Calculated properties

Task: estimate the DFT (PBE) result for tetragonal TaAs (space group I41md, #109).
Answer: bulk modulus 176 GPa

Task: estimate the DFT (PBE) result for cubic BeY3PS4 (space group P-43m, #215) (-1.5% biaxial strain parallel to (001)).
Answer: volume 22.2 Å³/atom

Q: What does DFT (PBE) give for C54 TiSi2 (space group Fddd)?
A: The density of states at the Fermi level is 0.386 states/eV per atom.

Q: What does DFT (PBEsol) give for hexagonal ReB2 (pressurized to 3 GPa)?
A: The density of states within about 0.2 eV of the Fermi level is 0.210 states/eV per atom.

Q: What does DFT (PBEsol) give for rhombohedral ScGaIn2O6 (space group R3, #146) (sheared by +5.4% between the [11-20] and [0001] axes)?
A: The mean distance to the nearest neighbour is 2.023 Å, the shortest distance from Ga to its first shell of neighbours is 1.953 Å and the longest distance from Ga to its first shell of neighbours is 2.162 Å.

Task: estimate the DFT (PBE) result for Pb4S3Se (space group Cmmm) (-3% biaxial strain in the (001) plane).
Answer: volume 26.8 Å³/atom

Task: estimate the DFT (PBEsol) result for orthorhombic Ca2BiNbO6 (space group Amm2, #38) (constrained to the Sr2BiNbO6 lattice) (remark: doubtful).
Answer: hole mass (harmonic mean over directions) 2.541 m_e

Task: estimate the DFT (PBE) result for orthorhombic CdZn4SSe4 (space group Imm2, #44).
Answer: volume 24.0 Å³/atom

Q: What does DFT (PBEsol) give for monoclinic ordered Rb0.4K0.6Cl (space group C2/m, #12) (+2% biaxial strain in (001), no Poisson relaxation)?
A: The energy relative to the unstrained cell is 1.701 meV/atom and the mean in-plane stress, positive in tension is 0.882 GPa.

Q: What does DFT (PBE) give for monoclinic ordered Ge0.5Si0.5O2 (space group C2, #5) (+4.5% biaxial strain parallel to (001))?
A: The volume is 17.5 Å³/atom.

Q: What does DFT (PBE) give for Cs2CrS2 (space group Ibam)?
A: The density of states within about 0.2 eV of the Fermi level is 0.478 states/eV per atom, the spin polarisation near the Fermi level is 100 % and the largest spin moment on one atom is 3.991 μB.

Task: estimate the r2SCAN meta-GGA result for trigonal ordered CdSe0.75Te0.25 (space group P3m1, #156) (uniaxial strain ε = -1.5% along [0001]).
Answer: mean transverse strain 0.477 %

Q: What does DFT (PBEsol) give for anatase TiO2 (space group I41/amd)?
A: The volume is 11.3 Å³/atom.
As measured, it has a volume of 11.36 Å³/atom (diffraction).

Task: estimate the PBE+U result for Eu2NdPd2 (space group R-3).
Answer: lattice constant a 9.172 Å and lattice constant c 17.92 Å

Task: estimate the DFT (PBE) result for trigonal ordered Cd0.5Zn0.5O (space group P3m1, #156) (-1.5% biaxial strain parallel to (0001)).
Answer: energy relative to the unstrained cell 3.298 meV/atom and mean in-plane stress, positive in tension -2.358 GPa

Task: estimate the EAM (force field) result for purple plague (AuAl2) (space group Fm-3m) (+1.5% uniaxial strain along [001]) (remark: without LO-TO splitting).
Answer: highest zone-center phonon 196 cm-1